Simulation summary

cubic MgO₂ (Pa3̄) by HSE06 -> calculated largest spacing between adjacent energy levels near the Fermi level 6.557 eV, calculated gap between the highest occupied and lowest unoccupied levels 6.557 eV; vs measured: MgO2 (Pa-3): optical gap 4.41 eV (nanostructure, UV-Vis absorption)
Ti2CoCu (Fm-3m), Ni substituting for Cu, 1 in 8 by GGA-PBEsol -> energy of substitution -0.7 eV
Mo2SSe2Te (Cm) by r2SCAN+D3(BJ) -> calculated direct gap E_g,dir 1.314 eV
tetragonal Y₂Pt₃ZnGa₄ (P4̄m2), neutral antisite Zn on the Y sublattice, 30-atom cell, from the pure elements by GGA-PBEsol -> formation energy E_f 3.4 eV
(100) tetragonal RaCd₂P₂ surface (I4/mmm), 8.5 Å film by sX-LDA -> E_vac − E_CBM 3.7 eV
trigonal TaSiGe (P3₁12) by r²SCAN -> ΔE_f -0.3 eV atom⁻¹
LaCuS2 (P21/c), I substituting for S (3-fold site), 1 in 16 by r²SCAN (remark: doubtful: the result may have an error that comes from the set-up or the analysis) -> average bond length at the dopant site (3 nearest neighbors) 2.982 Å
(001) orthorhombic TiPdAu₂ surface (Pmmn), 9.9 Å film by PET-OMat-S (machine-learned potential) -> surface formation energy 1.2 J m⁻²